{"compound": "TaMo2", "space_group": "P4/mmm", "method": "WC", "DOS within ~0.2 eV of E_F [states/eV per atom]": 0.472}
{"compound": "Sc4O5", "space_group": "I4/m", "method": "DFT (PBEsol)", "volume per atom [Å³/atom]": 11.4}
{"compound": "Ba3Sr2Ca", "space_group": "Cmmm", "method": "DFT (PBEsol)", "lowest optical phonon frequency at Γ (imaginary shown as negative) [1/cm]": 25.81}
{"compound": "nitinol (TiNi)", "space_group": "Cmcm", "method": "DFT (r2SCAN)", "formation energy from the elements [eV/atom]": -0.39, "experimental value": "TiNi (Pm-3m): formation enthalpy -62.19 kJ/mol (solution calorimetry in liquid Al)"}
{"compound": "Pb3Sn3SeTe5", "space_group": "P2/m", "method": "optB86b-vdW", "theoretical energy gap between occupied and unoccupied states [eV]": 0.055}
{"compound": "FeCo4Ni4(001) surface", "space_group": "I4/mmm", "system": "slab thickness = 5.2 Å", "method": "DFT (PBEsol)", "magnetic moment [μB per atom]": 1.41}
{"compound": "Cu2NiO3", "space_group": "Pmmn", "system": "(010) surface, 9.3 Å film", "method": "DFT (LDA)", "remark": "not the ground state; doubtful", "E_vac − E_F [eV]": 5.12}
{"compound": "BaMgAsH", "space_group": "P3m1", "method": "DFT (PBEsol)", "Debye temperature from elastic wave velocities [K]": 295.1}
{"compound": "ordered Sn0.25Si0.25Ge0.5(010) surface", "space_group": "Imm2", "system": "H-terminated 13.6 Å slab", "method": "TASK", "theoretical E_g (direct) [eV]": 0.473}
{"compound": "B2 iron monosilicide", "system": "Fe-site Co, substituted fraction x = 1/16", "method": "r2SCAN+rVV10", "substitution energy [eV]": 0.06}
{"compound": "TiB", "space_group": "Cmcm", "system": "(100) surface, 8.1 Å film", "method": "HSEsol", "DOS within ~0.2 eV of E_F [states/eV per atom]": 0.372}
{"compound": "Sc3Hf2NbN6(010) surface", "space_group": "C2/m", "system": "slab thickness = 4.7 Å", "method": "DFT (PBEsol)", "surface energy γ [J/m^2]": 3.16}
{"compound": "TiRhCu(110) surface", "space_group": "I4mm", "system": "slab thickness = 6.7 Å", "method": "hybrid DFT (HSE06)", "DOS within ~0.2 eV of E_F [states/eV per atom]": 0.491}
{"compound": "CaPd2Sn", "system": "(100)-oriented film, around 8 Å in thickness, indices relative to the ordered structure's axes, outermost Sn exchanged for Ge", "method": "DFT (PBEsol)", "DOS within ~0.2 eV of E_F [states/eV per atom]": 0.521}
{"compound": "Ti2Bi(100) surface", "space_group": "I4/mmm", "system": "slab thickness = 8.1 Å", "method": "hybrid DFT (HSE06)", "remark": "doubtful: the cells may differ in a second way, such as a distortion that only some of them made, so their differences needn't come from the stated change", "E_vac − E_F [eV]": 4.03}
{"compound": "Hf3Ta4C7", "space_group": "Cm", "system": "C-site B (site 6 of 7), substituted fraction x = 1/21", "method": "DFT (PBEsol)", "DOS within ~0.4 eV of E_F [states/eV per atom]": 0.257}
{"compound": "CaCuP2", "system": "(100) film, about 10 Å thick (on the ordered crystal's own axes), with Y for the outermost Ca", "method": "HSEsol", "theoretical bandgap energy [eV]": 0.00}
{"compound": "Hf2CrN3(010) surface", "space_group": "Immm", "system": "slab thickness = 8.9 Å", "method": "N12", "E_vac − E_F [eV]": 2.41}
{"compound": "AuCu2GaS4", "space_group": "I-42m", "method": "hybrid DFT (HSE06)", "DOS within ~0.4 eV of E_F [states/eV per atom]": 0.465}
{"compound": "Hf6NO", "space_group": "P-31c", "system": "Hf-site Zr, 2.78% Zr-doped", "method": "DFT (r2SCAN)", "DOS within ~0.4 eV of E_F [states/eV per atom]": 0.485}
{"compound": "Ti3HfCN3", "space_group": "Amm2", "system": "neutral C interstitial, supercell size: 32 atoms", "method": "DFT (LDA)", "DOS within ~0.4 eV of E_F [states/eV per atom]": 0.348}
{"compound": "Sc2IrPt(110) surface", "space_group": "P4/mmm", "system": "slab thickness = 9.1 Å", "method": "DFT (r2SCAN)", "average nearest-neighbor distance [Å]": 2.727, "distance between the top and bottom atomic planes of the slab [Å]": 6.950, "shortest interatomic distance [Å]": 2.636}
{"compound": "HfWO5", "space_group": "Cc", "system": "W-site Nb, substituted fraction x = 1/4", "method": "B3PW91", "theoretical energy gap between occupied and unoccupied states [eV]": 2.055, "net spin magnetisation per cell [μ_B]": 1, "largest single-site spin moment (m_max) [μ_B]": 0.656}
{"compound": "AuAg2In", "space_group": "P4/mmm", "method": "HSE12s", "DOS within ~0.4 eV of E_F [states/eV per atom]": 0.286}
{"compound": "Mg3Y3Au2Ga", "space_group": "P-62m", "method": "MS-PBEl", "remark": "doubtful: it includes the strain energy of another functional's geometry", "formation energy from the elements [eV/atom]": -0.67}
{"compound": "BaH2O7Br2", "space_group": "C2/c", "system": "neutral O interstitial, pure-element reservoirs, 24-atom supercell", "method": "r2SCAN+D3(BJ)", "defect formation energy [eV]": 1.04}
{"compound": "Fe2Co3Ga", "space_group": "P2/m", "method": "DFT (r2SCAN)", "volume per atom [Å³/atom]": 11.5}
{"compound": "SrNi4Cu8", "space_group": "I4/mmm", "method": "optB88-vdW", "DOS within ~0.4 eV of E_F [states/eV per atom]": 0.623}
{"compound": "HfNb3Mo2N6", "space_group": "P3m1", "system": "Mo-site W (site 2 of 2), substituted fraction x = 1/8", "method": "DFT (PBEsol)", "DOS within ~0.4 eV of E_F [states/eV per atom]": 0.394}
{"compound": "K2CuIrH6(11-20) surface", "space_group": "P-3m1", "system": "slab thickness = 5.6 Å", "method": "DFT (LDA)", "theoretical bandgap energy [eV]": 1.75}
{"compound": "K2MnI5", "space_group": "I4mm", "system": "neutral K vacancy, 32-atom cell", "method": "sX-LDA", "theoretical largest gap near E_F [eV]": 2.966, "net spin magnetisation per cell [μ_B]": 15, "largest single-site spin moment (m_max) [μ_B]": 4.582}
{"compound": "SrPd2Si2", "system": "(100) film, about 8 Å thick", "method": "DFT (LDA)", "DOS within ~0.2 eV of E_F [states/eV per atom]": 0.607}